Calculated properties

Calculations on C on the N site (CN) (site 6 of 8) in ordered Si0.5Ge2.5N4 [#9] (1 in 16) with HSE06@PBE (remark: doubtful) yield a theoretical largest energy gap near the Fermi level of 2.578 eV.
With HSEsol, we obtain for In on the Ti site (InTi) in TiZr2HfO8 [#82] (1 in 4) a theoretical largest energy gap near the Fermi level of 4.776 eV, a theoretical energy gap between occupied and unoccupied states of 0.000 eV, a net spin magnetization integrated over the cell of 0.989 Bohr magnetons and a maximum spin magnetic moment on a single atom of 0.080 Bohr magnetons.
With r2SCAN+D3(BJ), we obtain for BiSbSe2Te [P2/m] a theoretical largest energy gap near the Fermi level of 0.489 eV and a theoretical energy gap between occupied and unoccupied states of 0.489 eV. In the lab, BiSbSe2Te (phase not stated) shows a band gap of 0.3 eV (single crystal, approximate, bulk gap of topological insulator).
With DFT-PBEsol, we obtain for a neutral In-on-Ga antisite (site 2 of 2) in InGa3Al2P6 [Pmm2] (24-atom cell) a theoretical largest energy gap near the Fermi level of 1.295 eV and a theoretical energy gap between occupied and unoccupied states of 1.295 eV.
With DFT-PBEsol, we obtain for a neutral Se antisite on the S site (SeS) (site 2 of 3) in ordered ZnS0.5Se0.5 [#156] (48-atom cell) a theoretical largest energy gap near the Fermi level of 1.452 eV and a theoretical energy gap between occupied and unoccupied states of 1.452 eV.
Calculations on a neutral N vacancy (next to 2 Sc and 4 Y) in Y2Sc2InN5 [C2/m] (30-atom cell) with DFT (LDA) yield a theoretical largest energy gap near the Fermi level of 0.779 eV and a theoretical energy gap between occupied and unoccupied states of 0.000 eV.
With DFT-PBEsol, we obtain for a neutral In antisite on the Ga site (InGa) in AlGaIn2O6 [#187] (40-atom cell) a theoretical largest energy gap near the Fermi level of 1.704 eV and a theoretical energy gap between occupied and unoccupied states of 1.704 eV.
With DFT (LDA), we obtain for Sn2GeSiO8 [Cmm2] a theoretical largest energy gap near the Fermi level of 1.091 eV and a theoretical energy gap between occupied and unoccupied states of 1.091 eV.
Calculations on In3Al2P2As3 [Cm] with HSEsol yield a theoretical largest energy gap near the Fermi level of 1.350 eV and a theoretical energy gap between occupied and unoccupied states of 1.350 eV.
Calculations on Zr on the Ti site (ZrTi) in brookite titanium dioxide [#61] (1 in 16) with DFT-HSE06 yield a theoretical largest energy gap near the Fermi level of 3.941 eV and a theoretical energy gap between occupied and unoccupied states of 3.941 eV. When undoped TiO2 (brookite, Pbca) is measured, the band gap is 3.2 eV (approximate).
Calculations on HgPbS2 [#160] with DFT-PBE yield a theoretical largest energy gap near the Fermi level of 0.824 eV and a theoretical energy gap between occupied and unoccupied states of 0.824 eV.
Calculations on scheelite-type calcium selenate with HSE06@PBE yield a theoretical largest energy gap near the Fermi level of 5.800 eV and a theoretical energy gap between occupied and unoccupied states of 5.800 eV.
With r2SCAN+D3(BJ), we obtain for a neutral Se-on-Zr antisite (next to 6 Se) in Zr3S2Se4 [P-3m1] (36-atom cell) a theoretical largest energy gap near the Fermi level of 0.742 eV and a theoretical energy gap between occupied and unoccupied states of 0.742 eV.
With DFT-PBE, we obtain for Ge on the Sb site (GeSb) in Au3K3Sb2 [#166] (1 in 8) a theoretical largest energy gap near the Fermi level of 0.483 eV and a theoretical energy gap between occupied and unoccupied states of 0.000 eV.
Calculations on Zn2MgO3 [#36] with HSE06@PBE yield a theoretical largest energy gap near the Fermi level of 3.280 eV and a theoretical energy gap between occupied and unoccupied states of 3.280 eV. When Zn2MgO3 (alloy, P63mc) is measured, the band gap is 3.99 eV (film, optical transmission).
Calculations on ordered GaTe0.5Se0.5 [#164] with PBE+D3 yield a theoretical largest energy gap near the Fermi level of 0.386 eV and a theoretical energy gap between occupied and unoccupied states of 0.386 eV. When GaTe0.5Se0.5 (alloy, monoclinic, C2/m) is measured, the band gap is 1.8 eV (nanostructure, photoluminescence).
With WC, we obtain for Sb on the Si site (SbSi) (site 2 of 2) in alpha-silicon nitride [#159] (1 in 12) a theoretical largest energy gap near the Fermi level of 1.597 eV and a theoretical energy gap between occupied and unoccupied states of 0.098 eV. In the lab, undoped Si3N4 (P31c) shows an optical gap of 5.6 eV (powder, diffuse reflectance edge).
Calculations on LaYScAlO6 [R3] with DFT-PBEsol yield a theoretical largest energy gap near the Fermi level of 4.445 eV and a theoretical energy gap between occupied and unoccupied states of 4.445 eV.
With DFT (LDA), we obtain for N on the O site (NO) (6-fold site) in BiNa3O4 [#65] (under -0.8% of biaxial strain in the (001) plane (on the ordered crystal's own axes), 25% N) a theoretical largest energy gap near the Fermi level of 1.513 eV and a theoretical energy gap between occupied and unoccupied states of 0.000 eV. In the lab, undoped BiNa3O4 (monoclinic, P2/c) shows a band gap of 2.61 eV (powder).
With TPSS, we obtain for Cl on the S site (ClS) (site 1 of 4) in ordered W0.5Mo0.5S2 [#164] (4.17% Cl) a theoretical largest energy gap near the Fermi level of 0.441 eV and a theoretical energy gap between occupied and unoccupied states of 0.000 eV. Experimentally, undoped W0.5Mo0.5S2 (alloy, P63/mmc) has a band gap of 1.4 eV (photoluminescence at ambient conditions).
Calculations on Se on the N site (SeN) in zinc-blende aluminum nitride (1 in 27) with DFT-PBE yield a theoretical largest energy gap near the Fermi level of 2.910 eV and a theoretical energy gap between occupied and unoccupied states of 0.000 eV. Experiment gives undoped AlN (zincblende, F-43m) a band gap of 5.34 eV.
With PBEsol0, we obtain for a neutral S antisite on the Se site (SSe) (site 4 of 6) in In8TeSSe6 [#156] (48-atom cell) a theoretical largest energy gap near the Fermi level of 1.555 eV and a theoretical energy gap between occupied and unoccupied states of 1.555 eV.
With DFT (LDA), we obtain for O on the N site (ON) (next to 3 Ge) in ordered Ge1.5Si1.5N4 [#174] (1 in 16) a theoretical largest energy gap near the Fermi level of 2.601 eV and a theoretical energy gap between occupied and unoccupied states of 0.000 eV.
With HSEsol, we obtain for WSSe [#187] a theoretical largest energy gap near the Fermi level of 0.674 eV and a theoretical energy gap between occupied and unoccupied states of 0.674 eV. Experimentally, WSSe (P3m1) has an optical gap of 1.9 eV (film, 1 layer, 0 K, photoluminescence).